perovskite EuRhO3: theory against experiment

Volume
- calculated, DFT-PBE: 12.15 Å³/atom
- calculated, DFT-r2SCAN: 11.86 Å³/atom
- experiment: 11.71 Å³/atom (294 K, diffraction)